* tetragonal barium peroxide (I4/mmm), +2.4% [001]/[110] shear strain: r2SCAN (remark: without LO-TO splitting) maximum zone-center phonon frequency (no LO-TO splitting) 909 cm-1; vs expt.: unstrained BaO2 (I4/mmm): highest zone-centre phonon = 843 cm⁻¹ (powder, Raman)
* BeCd4Se3Te2 (Imm2): r2SCAN (remark: without LO-TO splitting) maximum zone-center phonon frequency (no LO-TO splitting) 436 cm-1
* CSe2 (carbon diselenide) (R-3c): rVV10 (remark: without LO-TO splitting) maximum zone-center phonon frequency (no LO-TO splitting) 1263 cm-1
* Ca2LaNbO6 (I4/m): MACE-MPA-0 (machine-learned potential) (remark: without LO-TO splitting) maximum zone-center phonon frequency (no LO-TO splitting) 776 cm-1
* TiTaSi2 (Immm): PBEsol (remark: without LO-TO splitting) maximum zone-center phonon frequency (no LO-TO splitting) 387 cm-1
* SrMgSi (Pnma): r2SCAN (remark: without LO-TO splitting) maximum zone-center phonon frequency (no LO-TO splitting) 282 cm-1
* SrNiSi (P4/nmm), ε_biax = +1% in the (001) plane: PBEsol (remark: without LO-TO splitting) maximum zone-center phonon frequency (no LO-TO splitting) 354 cm-1
* ScPdGa (P-6m2): HSE06 (remark: without LO-TO splitting) maximum zone-center phonon frequency (no LO-TO splitting) 230 cm-1
* ZrGe2O6 (P-31m), +6.75% [11-20]/[0001] shear strain: PBEsol (remark: without LO-TO splitting) maximum zone-center phonon frequency (no LO-TO splitting) 778 cm-1
* RbAu3Te2 (P-3m1): optPBE-vdW (remark: doubtful: it relaxed to a cell whose proportions differ from the given one's by over 8%; without LO-TO splitting) maximum zone-center phonon frequency (no LO-TO splitting) 189 cm-1
* MgYAlPb2 (P3m1): LDA (remark: without LO-TO splitting) maximum zone-center phonon frequency (no LO-TO splitting) 240 cm-1
* In (R-3m): PBEsol (remark: without LO-TO splitting) maximum zone-center phonon frequency (no LO-TO splitting) 183 cm-1